Calculated properties

Within HSEsol, double perovskite Cs2NaBiF6 is found to have a computed minimum vertical gap between the valence and conduction bands of 6.59 eV, a computed fundamental gap including spin–orbit effects of 5.15 eV, a density ρ of 5.37 g/cm³ and an energy above the convex hull of competing phases of -12 meV atom⁻¹.

RbUF6 (space group Cmme) was studied in r²SCAN+rVV10, where its computed bandgap energy equals 1.23 eV.

Within the RPA on formation and cohesion (on PBEsol's orbitals), half-Heusler MgNiBi is found to have a RPA formation energy of -0.25 eV atom⁻¹.

strontium hafnium fluoride (SrHfF6) (space group P-31c) was studied in HSE, where its formation energy equals -4.03 eV atom⁻¹.

RbCuGe2S5 (space group P222_1) was studied in r²SCAN+rVV10, where its density ρ equals 3.83 g/cm³, its energy above the convex hull of competing phases equals 49 meV atom⁻¹ and its cohesion energy equals 3.78 eV atom⁻¹.

Sm3B2N4 (space group Immm) was studied in GGA-PBE (remark: 4f moments left out), where its magnetization M equals 0.00 Bohr magnetons per atom.

strontium manganese chromium oxide (Sr2MnCrO6) (space group Fm-3m) was studied in r²SCAN+U, where its density ρ equals 5.68 g/cm³ and its DOS at E_F equals 0.29 per eV per atom.

Within r²SCAN+rVV10, Hf2Zr3P2Te4 (space group R-3m) is found to have a formation energy of -1.23 eV atom⁻¹.

Y(ClO4)Cl2 (space group I-4m2) was studied in r²SCANh, where its average volume per atom equals 18.3 Å³ per atom.

lithium nickel cobalt oxide (Li2Ni3CoO8) (space group Cm) was studied in r²SCAN+U, where its formation energy equals -1.18 eV atom⁻¹.

Na2PdS2 (space group Cmc21) was studied in GGA-PBE, where its formation energy equals -0.85 eV atom⁻¹.

Within r²SCANh, Ba2CuO2Cl (space group R-3m) is found to have an average volume per atom of 24.9 Å³ per atom. As measured, Ba2CuO2Cl (R-3m) has a volume of 24.99 Å³/atom (diffraction).